## Li2Pd3SC8 in R-3m
PBE results
ΔH_f: 1.46 eV/atom

## ZnTi3 in Pm-3m, no. 221
PET-OMat-S (machine-learned potential) results
ΔH_f: -0.12 eV/atom

## PtCoSi4 in P4/mmm, no. 123
revTPSS results
remark: doubtful: it includes the strain energy of another functional's geometry
ΔH_f: -0.51 eV/atom

## Li2Ag in P6/mmm
r²SCAN results
ΔH_f: -0.13 eV/atom

## Sr3Hf2SnO9 in P-3m1
MACE-MPA-0 (machine-learned potential) results
ΔH_f: -3.14 eV/atom

## ZnIn2Ge in Cmcm, no. 63
SevenNet-0 (machine-learned potential) results
remark: doubtful: it relaxed to a cell whose proportions differ from the given one's by over 8%
ΔH_f: 0.09 eV/atom

## SnIn2Ni2Sb in P-4m2, no. 115
PBEsol results
ΔH_f: -0.19 eV/atom

## Ga7P6As in R3m, no. 160
LDA results
ΔH_f: -0.40 eV/atom

## Sc2InN3 in P-3m1, no. 164
r²SCAN results
ΔH_f: -1.44 eV/atom

## ReFe2 in P63/mmc, no. 194
SevenNet-l3i5 (machine-learned potential) results
ΔH_f: -0.10 eV/atom

## TaOS in Pmn21
vdW-DF results
remark: doubtful: it includes the strain energy of another functional's geometry
ΔH_f: -1.77 eV/atom

## ScBN2 in Pmn21, no. 31
PBEsol results
ΔH_f: -1.35 eV/atom

## HfSiC2 in Cm, no. 8
PBEsol results
ΔH_f: -0.03 eV/atom

## SiGe7 in P3m1
PBE results
ΔH_f: 0.02 eV/atom

## Sn3TeSe5 in P31m, no. 157
rSCAN results
remark: doubtful: it includes the strain energy of another functional's geometry
ΔH_f: -0.35 eV/atom

## MgNi4Ge in P-6m2, no. 187
WC results
ΔH_f: -0.16 eV/atom

## PtSi in P4/nmm, no. 129
PET-OMat-S (machine-learned potential) results
ΔH_f: -0.59 eV/atom
observed: PtSi (Pnma): formation enthalpy = -120 kJ/mol (298.15 K)

## Zn3MgO4 in P3m1, no. 156
PBEsol results
ΔH_f: -1.80 eV/atom

## ReSSe in Imm2
PBE+D3(BJ) results
ΔH_f: -0.29 eV/atom

## AlAuBi2Se5 in P3m1, no. 156
rev-vdW-DF2 results
ΔH_f: -0.33 eV/atom

## FeNi in Fd-3m, no. 227
PBEsol results
ΔH_f: 0.03 eV/atom

## Au2PbGeSe4 in I-4
PET-MAD-S 1.6 (machine-learned potential) results
ΔH_f: -0.13 eV/atom

## GaInN2 in I-42d, no. 122
MACE-MPA-0 (machine-learned potential) results
ΔH_f: -0.22 eV/atom

## Cd2SeTe in P3m1
PBEsol results
ΔH_f: -0.45 eV/atom

## Al2Cu3Co3 in Fmmm, no. 69
r²SCAN results
remark: doubtful: it includes the strain energy of another functional's geometry
ΔH_f: -0.13 eV/atom

## Co2RuSi6 in P-3m1, no. 164
r²SCAN results
ΔH_f: -0.36 eV/atom

## MnEuSi2O6 in C2/c, no. 15
PBE+U results
ΔH_f: -3.09 eV/atom

## Y6AlN7 in C2/m
r2SCAN+rVV10 results
ΔH_f: -1.82 eV/atom

## TaCuRbN2 in P-4m2, no. 115
MACE-MPA-0 (machine-learned potential) results
ΔH_f: -0.32 eV/atom

## InGaCu2O4 in P-3m1, no. 164
PBEsol results
ΔH_f: -1.25 eV/atom

## Ti3ZrSi2Ge2 in Pm, no. 6
PBE results
ΔH_f: -0.71 eV/atom

## La2O2Te in I4/mmm, no. 139
MS2 results
remark: doubtful: it includes the strain energy of another functional's geometry
ΔH_f: -3.19 eV/atom